Simulation summary

Task: estimate the BLYP result for tetragonal lanthanum scandium aluminum oxide LaScAl2O6 (space group I-42m, No. 121).
Answer: directionally averaged hole effective mass (harmonic mean) 1.100 m0

Task: estimate the GGA-PBEsol result for In2PAs (space group P-4m2).
Answer: bulk modulus B 61 GPa

Task: estimate the PW91 result for Hf2TiSnO8 (space group Immm).
Answer: calculated E_g (direct) 1.954 eV

Task: estimate the HSE06@PBE result for orthorhombic rubidium palladium telluride Rb2PdTe2 (space group Immm, No. 71) (-1.5% biaxial strain in the (001) plane).
Answer: calculated energy gap 0.91 eV

In the lab, SnO2 (Pbcn) shows a = 4.714, b = 5.727, c = 5.214 Å (powder, X-ray diffraction, on the paper's own axes). In the lab, unstrained SnO2 (P42/mnm) shows a density of 6.95 g/cm³ (298 K).
Q: What does GGA-PBEsol give for α-PbO2-type tin(IV) oxide (+2% biaxial strain in the (010) plane)?
A: The lattice constant a is 4.843 Å, the unit cell dimension b is 5.652 Å, the c-axis length is 5.359 Å, the volumetric mass density is 6.824 g/cc, the mean nearest-neighbor separation is 2.056 Å and the distance from oxygen to the closest atom in its first coordination shell is 2.056 Å.

Task: estimate the rigid-ion Morse (force field) result for tetragonal barium zirconium oxide (space group I4/mcm, No. 140) (-1% uniaxial strain along [001]) (remark: doubtful).
Answer: E(ε) − E(0) 1.663 meV per atom and axial stress under uniaxial loading (tensile positive) -3.673 GPa

Q: What does HSE06@PBE give for HfZrGe2O8 (space group I-4) (-1.5% biaxial strain in the (001) plane)?
A: The calculated E_g (direct) is 6.271 eV.

Q: What does HSE06@PBE give for monoclinic zinc cadmium indium selenide ZnCdIn4Se8 (space group C2, No. 5) (-0.5% uniaxial strain along [001])?
A: The calculated energy gap is 1.73 eV.

Task: estimate the SevenNet-0 (machine-learned potential) result for rhombohedral AlInO6ScY (space group R3, No. 146) (+3% uniaxial strain along [1-100]).
Answer: V/N 12.3 Å³/atom

Q: What does RPBE give for Si2CGe (space group R3m)?
A: The density of states within about 0.2 eV of the Fermi energy is 0.084 states/eV per atom.

Q: What does DFT-LDA give for monoclinic NiSbTe4 (space group P2/m, No. 10) (-0.8% biaxial strain in the (010) plane)?
A: The V/N is 25.7 Å³/atom.

Q: What does GGA-PBE give for monoclinic GeNiPtSi (space group Pm, No. 6)?
A: The E_form is -0.46 eV per atom.

In the lab, VN (Fm-3m) shows a Debye temperature of 420 K (B1, calorimetric, computed per mole of metal atoms, not per mole of all atoms, low-temperature specific heat). In the lab, VN (Fm-3m) shows a C44 of 133 GPa (film, line-focus acoustic microscopy) and a Poisson's ratio of 0.256 (film, VRH average of measured elastic constants).
Task: estimate the GGA-PBEsol result for rock-salt vanadium(III) nitride.
Answer: elastic stiffness c44 134.8 GPa, Poisson's ratio (Voigt–Reuss–Hill average) 0.282, polycrystalline P-wave velocity 9.578 km/s, transverse elastic wave velocity in the polycrystal 5.274 km/s and θ_D^el 857.4 K

Q: What does r²SCAN give for cubic sodium manganese hydride NaMnH3 (space group Pm-3m, No. 221) (remark: not the ground state)?
A: The electron band mass is 1.19 m0.

In experiments on TiO2 (anatase, I41/amd) at ambient pressure, the electron mass is 1 m_e (approximate).
Task: estimate the GGA-PBEsol result for baddeleyite-type titanium(IV) oxide (at 4 GPa).
Answer: electron band mass 1.62 m0

Experiment gives unstrained PbBr2 (Pnma) an optical gap of 3.93 eV (8 K, two-photon excitation spectroscopy).
Task: estimate the GW (G0W0 from PBE) result for orthorhombic plumbous bromide (space group Cmce, No. 64) (-1% biaxial strain in the (001) plane).
Answer: calculated energy gap 3.74 eV